Computed values

orthorhombic strontium magnesium germanide (SrMgGe₃) in Cmcm, (0 0 1) surface, film thickness 8.1 Å; HSEsol; near-Fermi-level density of states (DOS, window half-width ≈ 0.2 eV): 0.239 states/eV per atom
hexagonal hafnium zirconium molybdenum nitride (HfZrMoN₃) in P6₃mc, N-site O (next to 3 Hf and 3 Mo), 1 of 24 replaced; HSE06; substitutional energy: -1.54 eV
tetragonal intermetallic Ru₅CoAl₆ in P4/mmm, neutral Co-on-Ru antisite defect (site 2 of 3), 24-atom host supercell; PBEsol; near-Fermi-level density of states (DOS, window half-width ≈ 0.4 eV): 0.699 states/eV per atom
GaS in I4/mcm; PBEsol; atomic volume: 19.9 A^3/atom; vs experiment: GaS (P63/mmc): volume = 21.57 Å³/atom (diffraction)
hexagonal scandium iron germanide (ScFe₆Ge₆) in P6/mmm; LDA (remark: not the ground state); near-Fermi-level density of states (DOS, window half-width ≈ 0.4 eV): 0.756 states/eV per atom; spin polarisation near the Fermi level: -25.17 %; largest local magnetic moment (spin contribution): 2.121 Bohr magnetons; vs experiment: ordered moment = 1.52 μB (for Fe, 2 K, powder neutron diffraction)
intermetallic TiIrAu, (100) thin film, ca. 13 Å thick, in the ordered crystal's own setting; PBEsol; near-Fermi-level density of states (DOS, window half-width ≈ 0.2 eV): 0.822 states/eV per atom
monoclinic titanium tantalum niobium carbide (TiTaNb₃C₄) in Cm; HISS+SOC; computed energy gap: 0.00 eV
Ca4RhAg3 in R-3m, (10-10) surface, 7.3 Å film; PBEsol; E_vac − EF: 2.93 eV
cubic magnesium indium oxide (Mg₃InO) in Pm3̄m; PBEsol; near-Fermi-level density of states (DOS, window half-width ≈ 0.4 eV): 0.314 states/eV per atom; maximum zone-centre vibrational frequency of the computational cell: 309.2 cm⁻¹
monoclinic B3 Cd5 Cl1 O9 in Cm, neutral vacant B site (site 2 of 2), 36-atom host supercell; GW (G0W0 from r²SCAN); computed widest band gap in the vicinity of the Fermi level: 3.017 eV; computed E_LUMO − E_HOMO: 3.017 eV
CoAl2 in P4/mmm, neutral Al-on-Co antisite, 24-atom cell; r²SCAN+rVV10; near-Fermi-level density of states (DOS, window half-width ≈ 0.4 eV): 0.448 states/eV per atom
cubic aluminum nitride in F4̄3m, Al-site Na, 1 of 27 replaced; r2SCAN; lattice parameter a: 4.393 angstrom; doped-site bond distance d_avg, averaged over the 4 nearest neighbours: 2.174 angstrom; relative change in volume per atom: 1.620 %